WC run on β-lead dioxide in P4_2/mnm, uniaxially strained by +1.6% along [110] (remark: without LO-TO splitting) finished: top zone-centre optical mode = 582 1/cm; vs experiment: unstrained PbO2 (P42/mnm): highest zone-centre phonon 653 cm⁻¹ (Raman)
PBE run on LaLu3S4 in Pm-3m (remark: without LO-TO splitting) finished: top zone-centre optical mode = 343 1/cm
PBE run on phenacite-type germanium nitride, uniaxially strained by -0.8% along [0001] (remark: without LO-TO splitting) finished: top zone-centre optical mode = 874 1/cm; vs experiment: unstrained Ge3N4 (Fd-3m): highest zone-centre phonon 854 cm⁻¹ (polycrystal, Raman)
PBE run on t-selenium (remark: without LO-TO splitting) finished: top zone-centre optical mode = 226 1/cm; vs experiment: highest zone-centre phonon 237 cm⁻¹ (Raman-active A1 mode)
Stillinger-Weber (force field) run on hexagonal cadmium selenide, cell parameters taken from CdS (remark: without LO-TO splitting) finished: top zone-centre optical mode = 285 1/cm
PET-OMat-S (machine-learned potential) run on Pb2SeTe in R-3m, -0.5% biaxial strain in the (0001) plane (remark: without LO-TO splitting) finished: top zone-centre optical mode = 121 1/cm
PBE run on Al2Mo in Fm-3m (remark: without LO-TO splitting) finished: top zone-centre optical mode = 271 1/cm
r²SCAN run on C2SiW in P3m1 (remark: without LO-TO splitting) finished: top zone-centre optical mode = 834 1/cm
MACE-MPA-0 (machine-learned potential) run on BaCaNb2O6 in P4/mmm (remark: without LO-TO splitting) finished: top zone-centre optical mode = 620 1/cm
PET-OMat-S (machine-learned potential) run on CGeSn2 in Cm (remark: without LO-TO splitting) finished: top zone-centre optical mode = 515 1/cm
MACE-MPA-0 (machine-learned potential) run on Al2C2HfTa3 in P3m1 (remark: without LO-TO splitting) finished: top zone-centre optical mode = 554 1/cm
PBEsol run on ordered In0.5Al0.5Sb in P3m1, +1% (0001) biaxial strain, out-of-plane dimension fixed (remark: without LO-TO splitting) finished: top zone-centre optical mode = 299 1/cm